r2SCAN+U run on Cr4Na3O12 (space group R3, no. 146) finished: maximum local magnetic moment = 2.28 μB, volume magnetization μ_0M = 0.14 T, min(E_non-FM) − E_FM = 1 meV per magnetic atom
DFT (r2SCAN) run on NiAsP (space group P2/m, no. 10) finished: V/N = 15 Å³ per atom
DFT (r2SCAN) run on Mn2Ca2O5 (space group Pbam, no. 55) finished: V/N = 11 Å³ per atom
hybrid DFT (HSE06) run on VTiF6 (space group P312, no. 149) finished: theoretical electronic band gap = 1.8 eV
r2SCAN+U run on Sr2CrGeO6 (space group P4/mmm) finished: V/N = 11 Å³ per atom
DFT-PBE run on P3N5 (space group Imm2) finished: bulk elastic modulus = 150 GPa [experimental value: bulk modulus = 116 GPa (powder, synchrotron XRD in a diamond anvil cell to 32.6 GPa)]
DFT (r2SCAN) run on HfNi2B2C (space group I4/mmm) finished: total magnetic moment per atom = 0.0 μB/atom
DFT-PBE run on YNiB (space group P63/mmc) finished: formation energy from the elements = -0.4 eV/atom
r2SCAN+U run on iron difluoride (space group P-31m, no. 162) finished: maximum local magnetic moment = 3.49 μB, volume magnetization μ_0M = 0.43 T, min(E_non-FM) − E_FM = -20 meV per magnetic atom [experimental value: FeF2 (P42/mnm): ordered moment = 4 μB (for Fe, 23 K); FeF2 (amorphous): saturation moment per atom = 1.3 μB (film, approximate; saturated at high field, below 21 K, magnetization)]
r2SCAN+D4 run on La2GeBr2 (space group R-3m, no. 166) finished: formation energy from the elements = -1.8 eV/atom
DFT (r2SCAN) run on WPb3O6 (space group R-3, no. 148) finished: V/N = 17 Å³ per atom
DFT (r2SCAN) run on CsAgO2 (space group Cmcm) finished: V/N = 24 Å³ per atom